First-principles data

MACE-MPA-0 (machine-learned potential) run on ordered Ba0.5Sr0.5In0.25Ga0.75Al (I4mm), +1.5% [110]/[001] shear strain (remark: without LO-TO splitting) finished: highest phonon wavenumber at q = 0 (without LO–TO splitting) = 225 1/cm
MACE-MPA-0+D3(BJ) (machine-learned potential) run on ordered In0.6Ga0.4P0.6As0.4 (Imm2), (001) in-plane biaxial strain of +1% (remark: without LO-TO splitting) finished: highest phonon wavenumber at q = 0 (without LO–TO splitting) = 335 1/cm
DFT (PBEsol) run on Cd3Be3Se4Te2 (P3m1) (remark: without LO-TO splitting) finished: highest phonon wavenumber at q = 0 (without LO–TO splitting) = 539 1/cm
DFT (PBEsol) run on Zn7Se3Te4 (R3m) (remark: without LO-TO splitting) finished: highest phonon wavenumber at q = 0 (without LO–TO splitting) = 231 1/cm
HSE06 hybrid DFT run on ScAuAg (I4mm), +2% uniaxial strain along [110] (remark: without LO-TO splitting) finished: highest phonon wavenumber at q = 0 (without LO–TO splitting) = 218 1/cm
DFT (PBEsol) run on SiSe2 (I-42d), +2.4% biaxial strain in the (001) plane (remark: without LO-TO splitting) finished: highest phonon wavenumber at q = 0 (without LO–TO splitting) = 443 1/cm; vs measured: unstrained SiSe2 (bulk chain structure of edge-sharing tetrahedra, Ibam): highest zone-centre phonon = 515 cm⁻¹ (Raman)
HSE06+D3(BJ) run on niobium(IV) sulfide (R-3m), (0001) in-plane biaxial strain of -1% (remark: without LO-TO splitting) finished: highest phonon wavenumber at q = 0 (without LO–TO splitting) = 442 1/cm; vs measured: unstrained NbS2 (3-layer polytype, R3m): highest zone-centre phonon = 450 cm⁻¹ (Raman spectroscopy)
DFT (PBEsol) run on gallium orthoniobate (I-4), at the lattice parameters of GaVO4 (remark: without LO-TO splitting) finished: highest phonon wavenumber at q = 0 (without LO–TO splitting) = 960 1/cm
r2SCAN meta-GGA run on ordered Cd0.25Hg0.25Zn0.5S (I-42m) (remark: without LO-TO splitting) finished: highest phonon wavenumber at q = 0 (without LO–TO splitting) = 313 1/cm
r2SCAN meta-GGA run on Au4Al3 (I4/mmm) (remark: without LO-TO splitting) finished: highest phonon wavenumber at q = 0 (without LO–TO splitting) = 348 1/cm
PBE0 run on double perovskite MgLa2GeO6, under 20 GPa pressure (remark: without LO-TO splitting) finished: highest phonon wavenumber at q = 0 (without LO–TO splitting) = 847 1/cm
HSE06 hybrid DFT run on CuSnBi (P63mc) (remark: doubtful: the cell's symmetry or starting geometry may have kept it from a lower structure; without LO-TO splitting) finished: highest phonon wavenumber at q = 0 (without LO–TO splitting) = 164 1/cm
HSE06 hybrid DFT run on Ta5Au (Cmmm) (remark: without LO-TO splitting) finished: highest phonon wavenumber at q = 0 (without LO–TO splitting) = 184 1/cm
r2SCAN meta-GGA run on MnVCo6Si4 (C2/m), at the lattice parameters of MnVCo6Ga4 (remark: without LO-TO splitting) finished: highest phonon wavenumber at q = 0 (without LO–TO splitting) = 327 1/cm
r2SCAN meta-GGA run on CuBO2 (I-42d) (remark: without LO-TO splitting) finished: highest phonon wavenumber at q = 0 (without LO–TO splitting) = 940 1/cm
optB88-vdW run on Ba2IrZnN (P4/mmm) (remark: without LO-TO splitting) finished: highest phonon wavenumber at q = 0 (without LO–TO splitting) = 812 1/cm